Simulation summary

PBEsol predicts that the neutral point defect V_C in TiMo₂AlC₂ (titanium molybdenum aluminum carbide) (P6₃/mmc) (C-rich regime) has a formation energy of 1.17 eV.
the study of doping limits (r2SCAN, against HSE06's band edges) predicts that MgHgZn₂S₄ (magnesium mercury zinc sulfide) (I4̄2m) has a n-type doping limit below the conduction-band bottom of 0.29 eV, a p-type doping limit above the valence-band top of 0.13 eV and a higher doping limit of 0.29 eV.
HSE06 predicts that Ag₁₆PtTa₁₅O₄₈ (silver platinum tantalum oxide) (R3̄) has a calculated band gap of 0.33 eV.
r2SCAN gives PtSi (platinum silicide) (P4/nmm) a volume of 14.5 Å³ per atom. In experiments on PtSi (Pnma), the volume is 14.95 Å³/atom (diffraction).
the study of a defect (r2SCAN, against HSE06's band edges) gives the point defect V_O in BiScO₄ (bismuth scandium oxide) (P2/c) a mid-gap formation energy of an O vacancy at the oxygen-poor limit of 1.14 eV.
r2SCAN gives Mo₂AlGe₃ (molybdenum aluminum germanide) (P3₂12) a formation energy of -0.19 eV per atom.
r2SCAN+rVV10, against HSE06's band edges predicts that the point defect Pd_Ga in Ga₂Ag₂Te₃S (C2) has a defect's donor level, below the conduction-band bottom of 1.09 eV, a defect's acceptor level, above the valence-band top of 0.71 eV and a defect's deepest level, from the nearer band edge of 0.71 eV.
r2SCAN+rVV10 gives orthorhombic VTbO₃ a volume of 11.2 Å³ per atom.
r2SCAN gives Lu₃₁BiO₆₄ (Cm) a calculated band gap of 3.92 eV.
r2SCAN gives the Co-Ga-Al compound Co₁₁Ga₂₄Al (I4/mmm) (remark: the magnetic order is undecided) a magnetic moment of 0.09 μB per atom.
r2SCAN gives Zn₃Te₂Se (Imm2) a density of 5.53 g/cm³, an energy above competing phases of 15 meV/atom and a cohesive energy of 2.56 eV/atom.
r2SCAN predicts that the Mg-Cd-In compound Mg₆CdIn (P6̄m2) has a formation energy of -0.09 eV per atom.
r2SCAN+rVV10 gives Bi₂TeSe₂ (R3m) a magnetic moment of 0.00 μB per atom.
HSEsol gives Cd₁₂Zn₃SnSe₁₆ (cadmium zinc tin selenide) (I4̄3m) a formation energy of -0.70 eV per atom.
r2SCAN gives ZrGaGe (zirconium gallium germanide) (I4₁/amd) a density of 7.11 g/cm³, an energy above competing phases of 39 meV/atom, a cohesive energy of 4.74 eV/atom and a states at Fermi level of 0.47 per eV per atom.
r2SCAN gives a (001) slab of Ca₂TiO₄ (calcium titanium oxide) (I4/mmm) a surface energy of 1.02 J/m².
r2SCAN+rVV10 gives YPd₃S₄ (yttrium palladium sulfide) (Pm3̄n) a bulk modulus of 120 GPa.
r2SCAN gives a (112̄2) slab of Mg₂Cu₃Si (magnesium copper silicide) (P6₃/mmc) a work function of 4.21 eV.
r2SCAN+U predicts that the point defect Arᵢ in Fe₄Y₃HoGe₈O₂₈ (P1) (remark: 4f moments left out) has a binding energy of one added Ar atom of -2.97 eV, a volume that one added Ar atom takes up of 18.9 Å³ and a change of the cell's net moment with one Ar atom added of 0.00 μB.
HSE06 predicts that Cu₂AgAsS₄ (I4̄2m) has a calculated band gap of 1.46 eV.
r2SCAN gives zinc silicate-III (Pnma) a density of 4.27 g/cm³, an energy above competing phases of 14 meV/atom and a cohesive energy of 4.96 eV/atom. Experimentally, Zn2SiO4 (willemite, R-3) has a density of 4 g/cm³ (specific gravity).
DD-RSH-CAM with spin-orbit coupling gives La₃SbS₆ (Cmc2₁) a calculated excess of the least direct gap over the band gap by DD-RSH-CAM of 0.15 eV.
r2SCAN predicts that ScTi2N2 (P-3m1) has a magnetic moment of 0.00 μB per atom.
r2SCAN+rVV10 gives a (100) slab of Y₄PtSe₃ (yttrium platinum selenide) (I4/mmm) a surface energy of 0.86 J/m².